Nb₁₀Pb₇ (space group P3̄1m), under biaxial strain of -0.8% in the (0001) plane; r²SCAN+SOC; calculated band gap 0.0 eV
Hg₃Zn₅S₆Se₂ (space group P3m1), under biaxial strain of +1.6% in the (0001) plane; r²SCANh; calculated band gap 0.8 eV
CaAg₂Sn₂ (space group I4/mmm); DFT-HSE06; calculated band gap 0.0 eV
LaInHgS3 (space group Cmcm), +1% uniaxial strain along [100], other dimensions held; DFT-r2SCAN; calculated band gap 1.0 eV
La₂Ni₄InSi₃ (space group P4̄m2); r²SCAN-L; calculated band gap 0.0 eV
titanium dioxide (space group Fd3̄m); DFT-HSE06; calculated band gap 5.0 eV; vs experiment: TiO2 (phase not stated): band gap = 2.9 eV
Cu₃AsS₂Se₂ (space group Fmm2), under biaxial strain of +1.6% in the (100) plane; DFT-HSE06; calculated band gap 0.0 eV
MgZnO2 (space group P3m1); PBEsol+D3; calculated band gap 1.9 eV; vs experiment: MgZnO2 (alloy, P63mc): band gap = 4.5 eV (film)